Relaxed structures from a DFT study of Se on S's site in Sb2S3 (Pnma)

They can include metastable forms and reference structures, such as a clean host or a free molecule. Learned potentials proposed many of the starting structures, and made any amorphous part.

A periodic cell (S35Sb24Se, charge +2), relaxed in r2SCAN+rVV10 with forces of up to 0.10 eV/Å left:
60
Lattice="0 0 -11.2231 0 -11.4668 0 -11.522 0 0" pbc="T T T"
Sb -1.999 -6.935 -10.562
Sb -9.474 -7.086 -10.494
Sb -5.786 -6.844 -10.438
S -9.603 -1.433 -10.184
S -5.789 -1.419 -10.187
S -1.942 -1.405 -10.189
S -1.942 -9.191 -9.525
S -9.616 -9.285 -9.436
S -5.679 -9.155 -9.436
Sb -7.689 -2.525 -8.893
Sb -3.851 -2.468 -8.883
Sb -0.022 -2.478 -8.881
S -3.883 -6.226 -8.785
S -7.655 -6.32 -8.719
Se -0.46 -6.114 -8.243
Sb -3.889 -8.359 -7.495
S -7.683 -0.521 -7.362
S -3.86 -0.465 -7.354
S -0.009 -0.482 -7.346
Sb -7.611 -8.392 -7.175
Sb -11.326 -8.609 -6.98
S -9.603 -3.415 -6.624
S -5.753 -3.423 -6.606
S -1.919 -3.367 -6.611
S -1.606 -6.907 -6.46
S -5.712 -7.255 -6.007
S -9.502 -7.264 -5.92
Sb -9.589 -1.176 -5.598
Sb -5.788 -1.165 -5.598
Sb -1.943 -1.136 -5.583
Sb -7.669 -4.543 -4.872
Sb -3.842 -4.526 -4.864
Sb -11.499 -4.5 -4.819
S -7.678 -10.052 -4.6
S -11.52 -9.923 -4.566
S -3.813 -9.908 -4.553
S -7.69 -2.29 -3.867
S -3.839 -2.287 -3.843
S -0.003 -2.25 -3.826
Sb -5.767 -8.846 -3.449
Sb -9.565 -8.886 -3.323
Sb -1.972 -8.857 -3.08
S -9.592 -5.223 -3.113
S -5.751 -5.205 -3.136
S -1.907 -5.242 -3.122
S -9.595 -10.973 -1.812
S -1.911 -10.965 -1.794
S -5.811 -10.857 -1.799
Sb -5.755 -3.221 -1.563
Sb -9.602 -3.251 -1.531
Sb -1.893 -3.26 -1.548
S -3.825 -8.052 -1.055
S -11.508 -8.088 -1.039
S -7.764 -7.995 -0.89
S -11.504 -4.358 -0.261
S -7.659 -4.35 -0.284
S -3.835 -4.323 -0.297
Sb -7.727 -10.412 -0.106
Sb -0.005 -10.35 -0.015
Sb -3.862 -10.328 -0.008

A periodic cell (S35Sb24Se, charge -2), relaxed in r2SCAN+rVV10 with forces of up to 0.15 eV/Å left:
60
Lattice="0 0 -11.2231 0 -11.4668 0 -11.522 0 0" pbc="T T T"
Sb -3.752 -10.269 -11.162
Sb -0.034 -10.253 -11.171
Sb -5.762 -6.955 -10.454
Sb -9.583 -6.939 -10.474
Sb -1.968 -6.699 -10.526
S -1.96 -1.451 -10.26
S -9.596 -1.499 -10.216
S -5.851 -1.517 -10.191
S -9.611 -9.196 -9.466
S -1.911 -9.159 -9.502
S -5.751 -9.207 -9.437
Sb -3.817 -2.643 -8.914
Sb -0.059 -2.598 -8.936
Sb -7.734 -2.629 -8.764
S -7.68 -6.311 -8.688
S -3.834 -6.291 -8.691
Se -11.518 -6.126 -8.626
S -7.727 -0.488 -7.499
S -3.841 -0.52 -7.526
S -0.06 -0.502 -7.526
Sb -7.647 -8.34 -7.176
Sb -3.792 -8.35 -7.224
Sb -11.508 -8.32 -7.132
S -9.689 -3.382 -6.777
S -5.747 -3.394 -6.784
S -1.934 -3.432 -6.679
S -5.713 -7.253 -5.942
S -9.56 -7.245 -5.885
S -1.91 -7.237 -5.884
Sb -5.774 -1.155 -5.73
Sb -1.97 -1.173 -5.699
Sb -9.66 -1.14 -5.736
Sb -7.69 -4.587 -4.813
Sb -3.923 -4.516 -4.763
Sb -0.009 -4.498 -4.747
S -7.697 -10.066 -4.564
S -3.856 -10.071 -4.542
S -0.03 -10.039 -4.526
S -7.707 -2.197 -4.164
S -3.9 -2.183 -3.993
S -0.019 -2.186 -3.95
Sb -5.782 -8.965 -3.297
Sb -9.612 -8.94 -3.28
Sb -1.956 -8.928 -3.274
S -1.967 -5.161 -3.118
S -9.523 -5.07 -3.105
S -5.86 -5.083 -3.128
S -9.591 -10.976 -1.77
S -5.755 -10.981 -1.765
S -1.922 -10.947 -1.737
Sb -1.937 -3.214 -1.317
Sb -9.252 -2.901 -1.347
Sb -6.214 -2.822 -1.254
S -7.655 -8.081 -1.001
S -11.493 -8.037 -1.038
S -3.856 -8.032 -1.01
S -0.054 -4.368 -0.269
Sb -7.676 -10.385 -0.072
S -7.728 -4.478 -0.136
S -3.655 -4.45 -0.1

A periodic cell (S35Sb24Se, charge +1, atomic moments summing to 0.7 μB), relaxed in r2SCAN+rVV10:
60
Lattice="0 0 -11.2231 0 -11.4668 0 -11.522 0 0" pbc="T T T"
Sb -9.576 -6.918 -10.483
Sb -1.957 -6.929 -10.481
Sb -5.763 -6.93 -10.446
S -9.614 -1.434 -10.171
S -5.779 -1.448 -10.169
S -1.945 -1.435 -10.169
S -9.607 -9.176 -9.483
S -5.766 -9.194 -9.46
S -1.924 -9.181 -9.474
Sb -7.699 -2.54 -8.904
Sb -3.855 -2.541 -8.902
Sb -0.015 -2.519 -8.899
S -7.682 -6.268 -8.711
S -3.843 -6.272 -8.71
Se -0.001 -6.131 -8.646
S -7.688 -0.529 -7.382
S -3.847 -0.529 -7.382
S -0.008 -0.514 -7.377
Sb -7.67 -8.295 -7.175
Sb -3.834 -8.302 -7.174
Sb -11.512 -8.323 -7.099
S -9.605 -3.439 -6.622
S -5.759 -3.441 -6.617
S -1.915 -3.44 -6.62
S -9.581 -7.189 -5.895
S -5.747 -7.185 -5.931
S -1.915 -7.196 -5.894
Sb -9.606 -1.174 -5.632
Sb -5.771 -1.177 -5.625
Sb -1.936 -1.174 -5.631
Sb -11.514 -4.56 -4.858
Sb -7.672 -4.565 -4.864
Sb -3.836 -4.562 -4.863
S -7.705 -10.05 -4.563
S -3.858 -10.052 -4.565
S -0.018 -10.031 -4.554
S -11.521 -2.296 -3.867
S -7.677 -2.299 -3.878
S -3.843 -2.298 -3.875
Sb -5.773 -8.963 -3.295
Sb -9.603 -8.934 -3.3
Sb -1.944 -8.938 -3.298
S -9.59 -5.21 -3.113
S -5.753 -5.217 -3.116
S -1.913 -5.209 -3.111
S -9.615 -10.954 -1.767
S -5.771 -10.976 -1.767
S -1.93 -10.96 -1.767
Sb -9.585 -3.197 -1.598
Sb -5.742 -3.212 -1.584
Sb -1.899 -3.194 -1.598
S -3.864 -8.052 -1.015
S -7.672 -8.049 -1.02
S -0.011 -8.033 -1.012
S -11.497 -4.287 -0.335
S -7.663 -4.303 -0.328
S -3.811 -4.302 -0.326
Sb -7.706 -10.313 -0.014
Sb -3.85 -10.319 -0.011
Sb -0.016 -10.298 -0.01

A periodic cell (S35Sb24Se, charge -4), relaxed in r2SCAN+rVV10:
60
Lattice="0 0 -11.2231 0 -11.4668 0 -11.522 0 0" pbc="T T T"
Sb -7.602 -10.241 -11.179
Sb -0.023 -10.211 -11.176
S -2.087 -1.257 -10.437
Sb -5.798 -6.824 -10.293
Sb -1.917 -6.807 -10.313
Sb -9.595 -6.734 -10.348
S -9.581 -1.362 -10.335
S -5.76 -1.373 -10.338
S -9.619 -9.089 -9.568
S -5.762 -9.145 -9.511
S -1.962 -9.14 -9.529
Sb -11.037 -3.278 -9.427
Sb -8.119 -3.199 -9.402
Sb -3.854 -2.457 -9.311
S -7.694 -6.209 -8.7
S -0.036 -6.15 -8.736
S -3.865 -6.182 -8.646
S -3.837 -0.514 -7.459
S -7.675 -0.512 -7.387
S -0.026 -0.538 -7.423
Sb -11.003 -9.044 -6.808
Sb -3.856 -8.158 -6.82
Sb -8.106 -8.931 -6.67
S -5.709 -3.46 -6.574
S -1.915 -3.493 -6.551
S -9.613 -3.44 -6.552
S -9.617 -7.115 -5.849
Sb -9.605 -1.085 -5.787
Sb -5.807 -1.137 -5.791
Sb -1.917 -1.136 -5.821
S -5.724 -7.072 -5.734
S -2.039 -6.996 -5.73
Sb -11.471 -4.532 -4.91
Sb -7.523 -4.546 -4.901
Sb -3.717 -4.675 -4.838
S -3.876 -9.918 -4.489
Se -0.019 -10.099 -4.428
S -7.786 -10.017 -4.413
S -7.642 -2.275 -3.875
S -11.519 -2.291 -3.836
S -3.809 -2.32 -3.702
Sb -5.718 -8.738 -3.15
Sb -2.069 -8.69 -3.176
S -9.552 -5.148 -3.126
Sb -9.612 -8.75 -3.015
S -5.778 -5.16 -3.034
S -1.863 -5.149 -3.04
S -5.809 -10.902 -1.821
S -1.919 -10.845 -1.809
Sb -9.583 -3.034 -1.839
Sb -1.998 -2.958 -1.753
S -9.599 -10.866 -1.718
Sb -5.673 -2.995 -1.705
S -3.893 -8.03 -1.176
S -7.682 -7.996 -1.046
S -0.027 -7.978 -1.045
S -11.432 -4.258 -0.489
S -7.711 -4.264 -0.445
S -3.824 -4.178 -0.399
Sb -3.8 -10.361 -0.028

A periodic cell (S35Sb24Se, charge +2), relaxed in HSE06 with forces of up to 0.14 eV/Å left:
60
Lattice="0 0 -11.2231 0 -11.4668 0 -11.522 0 0" pbc="T T T"
Sb -11.52 -10.275 -11.162
Sb -9.643 -6.925 -10.571
Sb -1.86 -6.925 -10.572
Sb -5.752 -6.809 -10.397
S -5.791 -1.435 -10.067
S -9.697 -1.395 -10.005
S -1.89 -1.407 -10.049
S -5.763 -9.167 -9.73
S -9.561 -9.15 -9.554
S -1.951 -9.144 -9.55
Sb -0.03 -2.904 -9.389
S -11.512 -6.181 -8.884
S -7.621 -6.253 -8.799
S -3.89 -6.254 -8.801
Sb -7.721 -2.521 -8.822
Sb -3.848 -2.52 -8.838
Sb -11.498 -8.163 -7.284
S -7.696 -0.546 -7.272
S -3.857 -0.549 -7.28
Sb -7.657 -8.205 -7.184
Sb -3.819 -8.213 -7.193
S -11.521 -0.058 -6.753
S -5.765 -3.451 -6.533
S -9.623 -3.404 -6.504
S -1.899 -3.41 -6.516
S -9.56 -7.065 -6.057
S -1.923 -7.066 -6.065
S -5.732 -7.134 -5.933
Sb -5.776 -1.166 -5.669
Sb -9.533 -1.226 -5.399
Sb -2.023 -1.238 -5.414
Se -0.022 -10.089 -5.04
Sb -11.515 -4.538 -4.888
Sb -7.668 -4.593 -4.795
Sb -3.833 -4.596 -4.793
S -7.652 -9.961 -4.573
S -3.891 -9.957 -4.576
S -0.007 -2.343 -3.782
S -7.663 -2.372 -3.748
S -3.859 -2.373 -3.747
Sb -5.772 -8.886 -3.319
Sb -2.077 -9.044 -3.16
Sb -9.454 -9.036 -3.143
S -9.614 -5.221 -3.069
S -5.753 -5.201 -3.061
S -1.903 -5.22 -3.067
S -9.662 -11.056 -1.774
S -1.866 -11.056 -1.779
S -5.761 -10.942 -1.827
Sb -9.484 -3.183 -1.686
Sb -2.026 -3.176 -1.687
Sb -5.752 -3.214 -1.513
S -7.832 -8.156 -1.255
S -3.687 -8.156 -1.256
S -11.515 -8.04 -0.994
S -11.511 -4.233 -0.327
S -7.672 -4.249 -0.27
S -3.828 -4.242 -0.264
Sb -7.649 -10.343 -0.094
Sb -3.871 -10.344 -0.105

A periodic cell (S35Sb24Se), relaxed in HSE06:
60
Lattice="0 0 -11.2231 0 -11.4668 0 -11.522 0 0" pbc="T T T"
Sb -9.606 -6.907 -10.47
Sb -5.755 -6.912 -10.457
Sb -1.913 -6.907 -10.466
S -9.624 -1.454 -10.161
S -5.782 -1.453 -10.159
S -1.942 -1.458 -10.162
S -9.608 -9.146 -9.493
S -5.764 -9.142 -9.472
S -1.916 -9.145 -9.489
Sb -7.701 -2.52 -8.904
Sb -3.858 -2.525 -8.907
Sb -0.018 -2.538 -8.909
S -11.518 -6.231 -8.751
S -3.834 -6.251 -8.737
S -7.684 -6.25 -8.74
S -3.852 -0.553 -7.369
S -0.013 -0.568 -7.372
S -7.691 -0.549 -7.367
Sb -11.502 -8.223 -7.204
Sb -7.664 -8.226 -7.205
Sb -3.825 -8.233 -7.203
S -9.601 -3.454 -6.61
S -1.922 -3.457 -6.613
S -5.761 -3.438 -6.604
S -9.579 -7.158 -5.946
S -5.744 -7.17 -5.945
S -1.906 -7.167 -5.946
Sb -9.613 -1.213 -5.638
Sb -5.775 -1.198 -5.636
Sb -1.936 -1.213 -5.649
Sb -11.512 -4.558 -4.865
Sb -7.672 -4.555 -4.866
Sb -3.833 -4.554 -4.862
Se -0.021 -10.086 -4.606
S -7.688 -10.017 -4.539
S -3.877 -10.017 -4.543
S -7.684 -2.311 -3.898
S -3.846 -2.312 -3.896
S -0.002 -2.313 -3.903
Sb -5.783 -8.956 -3.279
Sb -9.567 -8.935 -3.252
Sb -1.998 -8.933 -3.261
S -9.592 -5.194 -3.132
S -5.754 -5.192 -3.128
S -1.913 -5.193 -3.131
S -9.596 -10.923 -1.732
S -5.766 -10.93 -1.735
S -1.939 -10.919 -1.737
Sb -9.587 -3.216 -1.603
Sb -5.746 -3.217 -1.597
Sb -1.905 -3.214 -1.602
S -7.679 -8.04 -0.983
S -3.848 -8.037 -0.981
S -0.003 -8.032 -0.998
S -11.503 -4.283 -0.347
S -7.665 -4.284 -0.34
S -3.821 -4.285 -0.341
Sb -7.688 -10.276 -0.001
Sb -3.846 -10.277 -0.009
Sb -0.005 -10.259 -0.006

A periodic cell (S35Sb24Se, charge -2), relaxed in HSE06:
60
Lattice="0 0 -11.2231 0 -11.4668 0 -11.522 0 0" pbc="T T T"
Sb -7.682 -10.453 -11.191
Sb -9.553 -6.933 -10.536
Sb -5.807 -6.939 -10.525
Sb -1.897 -6.828 -10.415
S -5.928 -1.297 -10.379
S -1.898 -1.228 -10.39
S -9.509 -1.299 -10.268
S -9.62 -9.142 -9.48
S -5.739 -9.146 -9.468
S -1.914 -9.115 -9.516
Sb -3.408 -2.757 -9.17
Sb -7.684 -2.441 -9.167
Sb -0.414 -2.731 -9.083
S -7.669 -6.271 -8.761
S -3.814 -6.24 -8.738
S -0.001 -6.225 -8.745
S -3.73 -0.702 -7.358
S -0.147 -0.722 -7.359
S -7.646 -0.571 -7.347
Sb -11.492 -8.217 -7.196
Sb -7.65 -8.235 -7.217
Sb -3.81 -8.212 -7.198
S -9.624 -3.552 -6.546
S -5.7 -3.545 -6.496
S -1.924 -3.559 -6.299
S -9.563 -7.142 -5.973
S -5.737 -7.147 -5.966
S -1.89 -7.146 -5.935
Sb -9.609 -1.289 -5.705
Sb -5.727 -1.241 -5.735
Sb -1.942 -1.196 -5.63
Sb -11.495 -4.575 -4.753
Sb -7.671 -4.546 -4.753
Sb -3.874 -4.573 -4.741
Se -0.003 -10.05 -4.605
S -7.677 -9.968 -4.543
S -3.882 -9.943 -4.527
S -7.692 -2.271 -3.876
S -3.878 -2.365 -3.702
S -11.449 -2.347 -3.748
Sb -5.794 -8.887 -3.253
Sb -1.984 -8.875 -3.273
Sb -9.544 -8.904 -3.242
S -9.538 -5.184 -2.979
S -5.813 -5.179 -2.971
S -1.887 -5.246 -3.004
S -9.575 -10.907 -1.754
S -5.774 -10.889 -1.762
S -1.927 -10.855 -1.761
Sb -1.883 -3.154 -1.717
Sb -9.561 -3.139 -1.512
Sb -5.783 -3.107 -1.519
S -11.498 -7.999 -1.012
S -7.67 -8.04 -0.957
S -3.852 -8.008 -1.015
S -11.519 -4.221 -0.298
S -3.776 -4.191 -0.302
S -7.669 -4.269 -0.23
Sb -11.516 -10.226 -0.004
Sb -3.851 -10.241 -0.017

A periodic cell (S35Sb24Se, charge -3, net moment 1 μB), relaxed in HSE06:
60
Lattice="0 0 -11.2231 0 -11.4668 0 -11.522 0 0" pbc="T T T"
Sb -7.709 -10.408 -11.197
Sb -5.806 -6.955 -10.537
Sb -9.567 -6.941 -10.517
Sb -1.884 -6.834 -10.379
S -5.929 -1.306 -10.37
S -1.899 -1.238 -10.368
S -9.515 -1.311 -10.272
S -9.636 -9.156 -9.491
S -5.749 -9.157 -9.484
S -1.929 -9.137 -9.54
Sb -3.406 -2.82 -9.215
Sb -7.688 -2.447 -9.172
Sb -0.419 -2.798 -9.116
S -7.662 -6.284 -8.762
S -3.808 -6.248 -8.73
S -0.003 -6.246 -8.726
S -3.752 -0.706 -7.351
S -0.143 -0.743 -7.366
S -7.661 -0.571 -7.355
Sb -7.627 -8.227 -7.177
Sb -11.471 -8.225 -7.07
Sb -3.821 -8.182 -7.103
S -9.62 -3.554 -6.532
S -5.724 -3.542 -6.483
S -1.936 -3.554 -6.302
S -9.567 -7.128 -5.959
S -5.763 -7.116 -5.938
S -1.968 -7.119 -5.863
Sb -9.623 -1.266 -5.726
Sb -5.725 -1.236 -5.735
Sb -1.949 -1.185 -5.647
Sb -7.663 -4.53 -4.753
Se -11.476 -10.043 -4.651
Sb -11.484 -4.578 -4.743
Sb -3.854 -4.588 -4.719
S -7.661 -9.98 -4.575
S -3.887 -9.938 -4.53
S -7.688 -2.271 -3.843
S -3.877 -2.36 -3.687
S -11.462 -2.342 -3.744
Sb -9.543 -8.91 -3.3
Sb -5.82 -8.886 -3.268
Sb -2.026 -8.843 -3.308
S -9.556 -5.176 -2.97
S -1.901 -5.225 -2.99
S -5.804 -5.18 -2.949
S -9.582 -10.89 -1.774
S -5.801 -10.879 -1.773
S -1.941 -10.834 -1.788
Sb -1.886 -3.104 -1.735
Sb -9.563 -3.119 -1.51
Sb -5.794 -3.091 -1.533
S -3.861 -8.006 -1.051
S -11.495 -7.984 -1.026
S -7.671 -8.024 -0.957
S -3.769 -4.174 -0.307
S -0.014 -4.206 -0.308
S -7.681 -4.263 -0.243
Sb -3.863 -10.227 -0.03
Sb -0.023 -10.206 -0.024

A periodic cell (S35Sb24Se, charge -4), relaxed in HSE06 with forces of up to 0.10 eV/Å left:
60
Lattice="0 0 -11.2231 0 -11.4668 0 -11.522 0 0" pbc="T T T"
Sb -7.579 -10.22 -11.171
Sb -0.016 -10.19 -11.163
S -2.08 -1.261 -10.435
Sb -5.807 -6.841 -10.287
Sb -1.911 -6.829 -10.314
Sb -9.602 -6.742 -10.346
S -9.581 -1.358 -10.319
S -5.753 -1.36 -10.349
S -9.618 -9.076 -9.582
S -1.965 -9.145 -9.556
S -5.755 -9.147 -9.536
Sb -11.026 -3.242 -9.461
Sb -8.141 -3.197 -9.428
Sb -3.86 -2.416 -9.32
S -0.045 -6.18 -8.767
S -7.692 -6.234 -8.725
S -3.864 -6.206 -8.667
S -0.044 -0.556 -7.399
S -7.674 -0.528 -7.361
S -3.84 -0.535 -7.442
Sb -10.994 -9.014 -6.776
Sb -3.86 -8.117 -6.814
Sb -8.123 -8.918 -6.645
S -5.701 -3.454 -6.549
S -1.925 -3.489 -6.525
S -9.619 -3.417 -6.544
S -9.623 -7.112 -5.852
Sb -9.617 -1.084 -5.791
Sb -5.818 -1.148 -5.793
Sb -1.915 -1.146 -5.828
S -5.729 -7.071 -5.736
S -2.044 -6.994 -5.725
Sb -11.461 -4.503 -4.922
Sb -7.496 -4.522 -4.909
Sb -3.699 -4.656 -4.828
S -3.873 -9.906 -4.461
Se -0.01 -10.099 -4.414
S -7.79 -10.01 -4.403
S -7.644 -2.286 -3.888
S -11.517 -2.302 -3.84
S -3.811 -2.345 -3.692
Sb -2.067 -8.716 -3.163
Sb -5.71 -8.756 -3.134
S -9.555 -5.137 -3.146
S -1.854 -5.133 -3.057
Sb -9.609 -8.778 -2.986
S -5.788 -5.146 -3.049
Sb -9.587 -3.061 -1.867
S -5.815 -10.884 -1.807
S -1.908 -10.832 -1.792
Sb -2.011 -2.98 -1.768
S -9.599 -10.856 -1.698
Sb -5.676 -3.019 -1.715
S -3.893 -8.059 -1.18
S -7.678 -8.011 -1.035
S -0.024 -7.994 -1.031
S -11.427 -4.255 -0.5
S -7.721 -4.264 -0.455
S -3.834 -4.17 -0.424
Sb -3.788 -10.352 -0.042

A periodic cell (S35Sb24Se, charge +2), relaxed in DD-RSH-CAM with forces of up to 0.12 eV/Å left:
60
Lattice="0 0 -11.2231 0 -11.4668 0 -11.522 0 0" pbc="T T T"
Sb -11.52 -10.278 -11.159
Sb -9.64 -6.924 -10.574
Sb -1.863 -6.923 -10.574
Sb -5.752 -6.807 -10.4
S -5.792 -1.433 -10.07
S -1.89 -1.404 -10.051
S -9.699 -1.391 -10.005
S -5.763 -9.169 -9.728
S -9.559 -9.151 -9.552
S -1.953 -9.144 -9.548
Sb -0.031 -2.905 -9.385
S -11.512 -6.175 -8.885
S -3.89 -6.25 -8.799
S -7.622 -6.25 -8.797
Sb -7.722 -2.524 -8.824
Sb -3.848 -2.522 -8.841
Sb -11.498 -8.16 -7.286
S -7.697 -0.545 -7.273
S -3.858 -0.546 -7.282
Sb -7.656 -8.206 -7.181
Sb -3.817 -8.214 -7.19
S -11.52 -0.057 -6.757
S -5.764 -3.454 -6.534
S -9.622 -3.408 -6.504
S -1.9 -3.414 -6.516
S -9.56 -7.061 -6.053
S -1.923 -7.062 -6.062
S -5.731 -7.132 -5.928
Sb -5.777 -1.166 -5.667
Sb -9.532 -1.225 -5.399
Sb -2.024 -1.238 -5.414
Se -0.022 -10.086 -5.045
Sb -11.515 -4.543 -4.887
Sb -7.667 -4.596 -4.796
Sb -3.833 -4.599 -4.795
S -7.653 -9.962 -4.577
S -3.89 -9.957 -4.58
S -0.007 -2.344 -3.78
S -7.662 -2.371 -3.747
S -3.86 -2.372 -3.745
Sb -5.773 -8.882 -3.321
Sb -2.072 -9.046 -3.161
Sb -9.46 -9.038 -3.145
S -9.614 -5.223 -3.067
S -5.752 -5.202 -3.058
S -1.903 -5.223 -3.066
S -9.662 -11.06 -1.773
S -1.865 -11.06 -1.778
S -5.761 -10.944 -1.829
Sb -9.485 -3.182 -1.686
Sb -2.023 -3.174 -1.686
Sb -5.752 -3.211 -1.511
S -7.83 -8.153 -1.258
S -3.688 -8.153 -1.259
S -11.515 -8.041 -0.996
S -7.672 -4.251 -0.266
S -11.51 -4.238 -0.327
S -3.827 -4.242 -0.259
Sb -7.65 -10.344 -0.094
Sb -3.872 -10.345 -0.104

A periodic cell (S35Sb24Se), relaxed in DD-RSH-CAM:
60
Lattice="0 0 -11.2231 0 -11.4668 0 -11.522 0 0" pbc="T T T"
Sb -9.606 -6.904 -10.471
Sb -5.755 -6.909 -10.458
Sb -1.913 -6.904 -10.467
S -9.625 -1.453 -10.165
S -5.783 -1.452 -10.163
S -1.943 -1.456 -10.166
S -9.608 -9.148 -9.491
S -5.764 -9.144 -9.471
S -1.916 -9.147 -9.488
Sb -7.702 -2.523 -8.906
Sb -3.859 -2.528 -8.909
Sb -0.018 -2.541 -8.911
S -11.519 -6.229 -8.749
S -7.684 -6.247 -8.738
S -3.834 -6.249 -8.735
S -3.852 -0.552 -7.371
S -0.013 -0.568 -7.373
S -7.691 -0.548 -7.368
Sb -11.501 -8.225 -7.202
Sb -7.663 -8.228 -7.203
Sb -3.824 -8.235 -7.201
S -9.601 -3.456 -6.611
S -1.922 -3.459 -6.614
S -5.761 -3.44 -6.605
S -9.578 -7.157 -5.941
S -5.743 -7.169 -5.94
S -1.905 -7.166 -5.941
Sb -9.614 -1.21 -5.637
Sb -5.775 -1.195 -5.634
Sb -1.936 -1.21 -5.648
Sb -11.512 -4.56 -4.866
Sb -7.672 -4.557 -4.867
Sb -3.832 -4.556 -4.863
Se -0.022 -10.087 -4.61
S -7.689 -10.019 -4.543
S -3.878 -10.019 -4.548
S -7.684 -2.309 -3.897
S -3.846 -2.31 -3.895
S -0.002 -2.311 -3.902
Sb -5.784 -8.954 -3.281
Sb -9.568 -8.933 -3.254
Sb -1.999 -8.931 -3.263
S -9.591 -5.195 -3.13
S -5.754 -5.193 -3.127
S -1.912 -5.194 -3.129
S -9.596 -10.925 -1.734
S -5.766 -10.932 -1.736
S -1.939 -10.921 -1.738
Sb -9.586 -3.213 -1.602
Sb -5.745 -3.214 -1.595
Sb -1.904 -3.211 -1.6
S -7.679 -8.039 -0.984
S -3.848 -8.035 -0.983
S -0.003 -8.03 -1
S -11.502 -4.284 -0.343
S -7.664 -4.285 -0.336
S -3.82 -4.286 -0.337
Sb -7.688 -10.279 0.001
Sb -3.846 -10.279 -0.008
Sb -0.005 -10.262 -0.004

A periodic cell (S35Sb24Se, charge -2), relaxed in DD-RSH-CAM:
60
Lattice="0 0 -11.2231 0 -11.4668 0 -11.522 0 0" pbc="T T T"
Sb -7.683 -10.454 -11.191
Sb -9.554 -6.93 -10.535
Sb -5.806 -6.937 -10.524
Sb -1.896 -6.825 -10.417
S -5.924 -1.301 -10.38
S -1.898 -1.231 -10.385
S -9.516 -1.303 -10.265
S -9.62 -9.143 -9.478
S -5.739 -9.148 -9.465
S -1.914 -9.115 -9.513
Sb -3.419 -2.762 -9.172
Sb -7.684 -2.448 -9.166
Sb -0.403 -2.737 -9.082
S -7.669 -6.267 -8.759
S -3.815 -6.237 -8.736
S 0 -6.221 -8.743
S -3.734 -0.699 -7.361
S -0.143 -0.719 -7.363
S -7.646 -0.571 -7.35
Sb -11.491 -8.219 -7.194
Sb -7.649 -8.236 -7.215
Sb -3.81 -8.215 -7.195
S -9.623 -3.554 -6.547
S -5.7 -3.547 -6.496
S -1.924 -3.561 -6.307
S -9.561 -7.139 -5.969
S -5.736 -7.143 -5.961
S -1.889 -7.143 -5.931
Sb -9.61 -1.286 -5.703
Sb -5.728 -1.239 -5.731
Sb -1.942 -1.195 -5.632
Sb -11.496 -4.577 -4.756
Sb -7.671 -4.549 -4.757
Sb -3.872 -4.576 -4.742
Se -0.004 -10.054 -4.609
S -7.677 -9.97 -4.547
S -3.884 -9.947 -4.532
S -7.692 -2.27 -3.879
S -3.876 -2.363 -3.702
S -11.451 -2.343 -3.749
Sb -5.794 -8.886 -3.254
Sb -1.987 -8.873 -3.273
Sb -9.543 -8.903 -3.241
S -9.538 -5.183 -2.979
S -5.812 -5.178 -2.971
S -1.886 -5.245 -3.002
S -9.576 -10.912 -1.755
S -5.772 -10.892 -1.763
S -1.927 -10.859 -1.761
Sb -1.883 -3.148 -1.716
Sb -9.559 -3.132 -1.515
Sb -5.785 -3.102 -1.522
S -11.5 -7.997 -1.013
S -7.67 -8.037 -0.962
S -3.85 -8.006 -1.017
S -11.518 -4.22 -0.295
S -3.776 -4.191 -0.299
S -7.669 -4.269 -0.226
Sb -11.518 -10.227 -0.002
Sb -3.849 -10.242 -0.014

A periodic cell (S35Sb24Se, charge -3, net moment 1 μB), relaxed in DD-RSH-CAM:
60
Lattice="0 0 -11.2231 0 -11.4668 0 -11.522 0 0" pbc="T T T"
Sb -7.709 -10.413 -11.193
Sb -5.805 -6.952 -10.537
Sb -9.567 -6.938 -10.518
Sb -1.885 -6.83 -10.384
S -5.924 -1.309 -10.369
S -1.898 -1.24 -10.363
S -9.523 -1.314 -10.269
S -9.638 -9.156 -9.486
S -5.75 -9.157 -9.48
S -1.93 -9.136 -9.538
Sb -3.416 -2.823 -9.215
Sb -7.689 -2.452 -9.17
Sb -0.41 -2.803 -9.113
S -7.662 -6.28 -8.761
S -3.81 -6.245 -8.729
S -0.003 -6.241 -8.727
S -3.755 -0.702 -7.353
S -0.141 -0.738 -7.371
S -7.661 -0.569 -7.358
Sb -7.627 -8.23 -7.179
Sb -11.472 -8.231 -7.078
Sb -3.82 -8.187 -7.104
S -9.62 -3.554 -6.535
S -5.724 -3.543 -6.483
S -1.937 -3.557 -6.309
S -9.569 -7.127 -5.957
S -5.76 -7.115 -5.937
S -1.958 -7.118 -5.863
Sb -9.623 -1.263 -5.723
Sb -5.725 -1.234 -5.73
Sb -1.948 -1.185 -5.649
Sb -7.664 -4.533 -4.757
Se -11.479 -10.047 -4.654
Sb -11.485 -4.58 -4.745
Sb -3.852 -4.592 -4.72
S -7.662 -9.98 -4.579
S -3.886 -9.939 -4.533
S -7.687 -2.27 -3.846
S -3.874 -2.358 -3.685
S -11.463 -2.338 -3.743
Sb -9.543 -8.908 -3.296
Sb -5.819 -8.884 -3.268
Sb -2.026 -8.839 -3.305
S -9.556 -5.177 -2.971
S -1.9 -5.226 -2.989
S -5.804 -5.181 -2.949
S -9.584 -10.895 -1.773
S -5.801 -10.883 -1.772
S -1.942 -10.838 -1.785
Sb -1.885 -3.097 -1.733
Sb -9.561 -3.114 -1.513
Sb -5.795 -3.087 -1.537
S -3.86 -8.006 -1.053
S -11.497 -7.984 -1.026
S -7.671 -8.023 -0.961
S -3.768 -4.174 -0.305
S -0.012 -4.205 -0.306
S -7.681 -4.263 -0.24
Sb -3.863 -10.23 -0.026
Sb -0.024 -10.209 -0.02
